{"formula": "tetragonal Nb₂BaLi₂O₇", "sg": "I4/mmm", "xc": "SevenNet-0 (machine-learned potential)", "volume [Å³ per atom]": 12.6}
{"formula": "rhombohedral In₅N₂PAs₂", "sg": "R3m", "xc": "DFT-HSE06", "calculated band gap [eV]": 0.00}
{"formula": "monoclinic C₁₆H₂₄Br₄CuN₂", "sg": "C2", "xc": "rVV10", "formation energy [eV per atom]": -0.25}
{"formula": "monoclinic ReMoS₄", "sg": "P2₁/m", "xc": "rev-vdW-DF2", "density of states within about 0.4 eV of the Fermi level [states/eV per atom]": 0.300}
{"formula": "tetragonal Ni₄CoY₂Si₃", "sg": "P-4m2", "case": "-2% uniaxial strain parallel to [100]", "xc": "SOGGA", "volume [Å³ per atom]": 14.2}
{"formula": "tetragonal ZnCu₂O₄", "sg": "I4₁/a", "case": "(001) plane strained biaxially by -2.4%", "xc": "PET-MAD-S 1.6 (machine-learned potential)", "volume [Å³ per atom]": 9.4}
{"formula": "brookite (titanium dioxide)", "case": "[010], [001] shear strain component = +6.75%", "xc": "CHGNet 0.3.0 (machine-learned potential)", "energy relative to the unstrained cell [meV/atom]": 8.855, "shear stress [GPa]": 3.854}
{"formula": "beta-SnSe", "sg": "Cmcm", "case": "+3% biaxial strain in the (001) plane", "experiment": "unstrained SnSe (Fm-3m): volume = 27.27 Å³/atom (diffraction)", "xc": "r2SCAN+rVV10", "volume [Å³ per atom]": 27.6}
{"formula": "rhombohedral Ti₅GaInSb₇", "sg": "R3m", "xc": "DFT-PBEsol", "calculated band gap [eV]": 0.00}
{"formula": "rhombohedral PbHg₄Se₂Te₃", "sg": "R3m", "xc": "MACE-MPA-0 (machine-learned potential)", "formation energy [eV per atom]": -0.22}
{"formula": "Sc4RhPt2Ga", "sg": "R-3m", "xc": "vdW-DF3-opt2", "density of states within about 0.2 eV of the Fermi level [states/eV per atom]": 0.608}
{"formula": "hexagonal Au₂Nb", "sg": "P6/mmm", "case": "(11-20) plane strained biaxially by -3%", "xc": "DFT-PBEsol", "remark": "doubtful", "mean Fermi velocity [10⁵ m/s]": 5.834}
{"formula": "orthorhombic SnAg₂", "sg": "Cmcm", "case": "cell parameters taken from Ag₂Al", "xc": "DFT (LDA)", "density of states within about 0.2 eV of the Fermi level [states/eV per atom]": 0.209}
{"formula": "Na2CdGeSe2Te2", "sg": "Fmm2", "xc": "DFT-PBEsol", "volume [Å³ per atom]": 31.9}
{"formula": "rhombohedral Al₃InPSb₃", "sg": "R3m", "xc": "v2-sregTM", "hole mass (harmonic mean over directions) [m_e]": 0.199}
{"formula": "orthorhombic CdCu₂SiS₄", "sg": "Ama2", "xc": "PET-OMat-S (machine-learned potential)", "transverse speed of sound in a polycrystal [km/s]": 1.908, "elastic Debye temperature [K]": 233.9}
{"formula": "monoclinic C₂H₈MnN₂O₄Te₂", "sg": "P2₁/c", "case": "at a pressure of 8 GPa", "xc": "TASK", "largest spin moment on one atom [μB]": 4.584}
{"formula": "trigonal GaCrF₆", "sg": "P-3", "xc": "vdW-DF2", "magnetic moment [μB per atom]": 0.38}
{"formula": "orthorhombic Zn₃Pt₅", "sg": "Pbam", "case": "cell parameters taken from Pt₅Al₃", "xc": "DFT-PBEsol", "bulk modulus [GPa]": 213}
{"formula": "tetragonal La₂P", "sg": "I4/mmm", "xc": "DFT (LDA)", "volume [Å³ per atom]": 26.2}
{"formula": "cubic Al₁₂V", "sg": "Im-3", "xc": "PET-OMat-S (machine-learned potential)", "remark": "without LO-TO splitting", "highest zone-center phonon [cm⁻¹]": 333}
{"formula": "hexagonal GeSe (germanium selenide)", "sg": "P6₃/mmc", "experiment": "GeSe (Pnma): volume = 22.91 Å³/atom (diffraction)", "xc": "DFT (LDA)", "volume [Å³ per atom]": 21.2}
{"formula": "MnPd2Pt9", "sg": "P4/mmm", "case": "on the lattice of MnCo2Pt9", "xc": "DFT-HSE06", "remark": "doubtful", "magnetic moment [μB per atom]": 0.80}
{"formula": "rhombohedral ZnW₂C", "sg": "R-3m", "xc": "DFT-r2SCAN", "bulk modulus [GPa]": 227}